DFT results

Formula, Symmetry, Case, Functional, Result, experimental value
TaWS2Te2, P3m1, (0001)-plane biaxial strain: -3.6%, r2SCAN+D3(BJ), E(ε) − E(0) 27.07 meV per atom; mean biaxial stress (tension positive) -5.382 GPa, -
Sr2MgBr6, C2/m, -, PET-MAD-S 1.6+D3(BJ) (machine-learned potential), bulk modulus 26 GPa, -
IrGe, Pnma, at 9 GPa, PET-OMAD-S (machine-learned potential), atomic volume 15 Å³ per atom, IrGe (Pnma) at ambient pressure: volume 15.37 Å³/atom (diffraction)
Ag3Pd3InSb, Imm2, (010)-plane biaxial strain: +2.4%, r2SCAN meta-GGA, "near-Fermi-level density of states (DOS, window half-width ≈ 0.2 eV) 0.358 states/eV per atom; E(ε) − E(0) 9.790 meV per atom; mean biaxial stress (tension positive) 3.520 GPa", -